When a Li2TaNbO6(11-20) slab in R-3 (10.4 Å film) is calculated with HSE06@PBE, the calculated bandgap is 5.1 eV.

We ran GGA-PBEsol on a tetragonal zirconia(100) slab (5.4 Å film) and found that its calculated bandgap is 2.6 eV. Experimentally, bulk ZrO2 (tetragonal, P42/nmc) has a band gap of 5.8 eV.

When a PtPdSe4(010) slab in P2_1/c (11.8 Å film) is calculated with GGA-PBEsol, the calculated bandgap is 0.1 eV.

When the (110) surface of zinc-blende InSb in F-43m (11.5 Å film) is calculated with GGA-PBEsol, the calculated bandgap is 0.6 eV. Measurements on bulk InSb (ZnS type, F-43m) find a band gap of 0.17 eV (298 K).

When an ordered Ga0.2Al0.8As(100) slab in Imm2 (6.0 Å film) is calculated with HSE06@PBE, the calculated bandgap is 0.8 eV.

When an ordered Mg0.5Zn0.5O(11-20) slab in P3m1 (6.5 Å film) is calculated with revPBE, the calculated bandgap is 2.3 eV. When Mg0.5Zn0.5O (alloy, P63mc) is measured, the band gap is 4.5 eV (film).

When the (001) surface of rock-salt AlAs in Fm-3m (7.9 Å film) is calculated with MS2, the calculated bandgap is 0.0 eV. Experiment gives bulk AlAs (zincblende, F-43m) a band gap of 2.15 eV (300 K, indirect).

When a (11-20) film of TaN (about 7 Å thick) is calculated with GGA-PBE, the calculated bandgap is 0.0 eV.

We ran PBE0@PBE on the (110) surface of SiO2 in I-4 (6.3 Å film) and found that its calculated bandgap is 6.0 eV. Experiment gives bulk SiO2 (amorphous, fused silica) a band gap of 8.9 eV.

When the (11-20) facet of CuInTe2 (copper indium telluride) in P3m1 (4.4 Å film) is calculated with HSE06 hybrid DFT, the calculated bandgap is 1.9 eV. Experimentally, bulk CuInTe2 (chalcopyrite, I-42d) has a band gap of 0.95 eV (298 K).

When CuAu-ordered InGaP2 in P-4m2 is calculated with HSE06@PBE, the calculated bandgap is 1.7 eV. Measurements on InGaP2 (phase not stated) find a band gap of 1.83 eV (p-type).

We ran HSE03 on HfSnS2Se2 in P2/m and found that its calculated bandgap is 0.0 eV.